Computed values

Crystal	Symmetry	Case	measured	Theory	Remark	Result
orthorhombic AlLa₃Pd₃	Cmcm, #63	-	-	DFT (r2SCAN)	-	volume per atom 24.1 A^3/atom
monoclinic Ga₂OTi₆	C2/m, #12	no spin	-	DFT (r2SCAN)	-	density ρ 5.57 g/cm3; cohesive energy per atom 5.04 eV per atom; total DOS at the Fermi energy 0.705 per eV per atom
monoclinic Br₆Li₂Re	C2/m, #12	-	-	harmonic phonons (r²SCAN+rVV10, with PBEsol+U's Born charges)	-	minimum optical phonon frequency at q = 0 (r2SCAN, imaginary given as negative) 59 cm^-1; ω_max(Γ) (r2SCAN, no LO-TO splitting) 279 cm^-1; lowest r2SCAN phonon frequency at zone-boundary points q = G/2 (negative if imaginary) 18 cm^-1; largest imaginary phonon frequency (r2SCAN, given as negative, 0 if none) 0 cm^-1; highest frequency in the r²SCAN phonon dispersion 309 cm^-1; centre of gravity of the r²SCAN vibrational density of states 147 cm^-1
La7LuInAl7O24	P1	-	-	DFT (r2SCAN)	-	volume per atom 11.2 A^3/atom
orthorhombic O₉V₄	Pnma, #62	-	volume 11.76 Å³/atom (diffraction)	r²SCAN+U	-	volume per atom 11.6 A^3/atom
CdSiN2	Pna21	-	-	HSEsol	-	calculated band gap 2.94 eV
triclinic Ca₇GeO₃₂Zn₂₄	P1, #1	-	-	B3LYP	-	calculated band gap 2.00 eV
β-Sn	I41/amd	-	volume 27.05 Å³/atom (diffraction)	DFT (r2SCAN)	-	volume per atom 27.6 A^3/atom
cubic AgCl₆ErRb₂(111)	Fm3̄m, #225	-	-	r²SCAN+rVV10	may be polar	E_surf 0.52 J/m2
K3BiAs6Se12	P-3	(0001) surface	-	RPBE	relaxed again to a c axis 14% longer than its try's	H adsorption energy (RPBE) 0.99 eV
orthorhombic La₂O₂S₃Sn	Pnma, #62	-	-	hybrid DFT (HSE06)	-	calculated Eg^dir 2.81 eV; calculated band gap including spin-orbit coupling 2.76 eV
monoclinic HfO₅Te(001)	C2/c, #15	-	-	r²SCAN+rVV10	-	E_surf 1.42 J/m2
Ta2V3C4	C2/m	dilute F solute	-	DFT (r2SCAN)	-	enthalpy of solution of F substituting for C -2.78 eV; C-site substitutional solution enthalpy of F at solute saturation 1.51 eV; change in supercell volume on replacing one carbon atom with fluorine 3.6 Å^3
monoclinic Cs₃P₂(110)	C2/c, #15	-	-	r²SCAN+rVV10	-	E_surf 0.29 J/m2
rhombohedral As₃CsO₁₂Zr₂	R3̄c, #167	-	-	DFT (r2SCAN)	-	optical dielectric constant calculated with r2SCAN 3.12
tetragonal Cu₄Te₄Zr	I4̄2m, #121	-	-	optB86b-vdW	-	net spin moment 0.00 μB per atom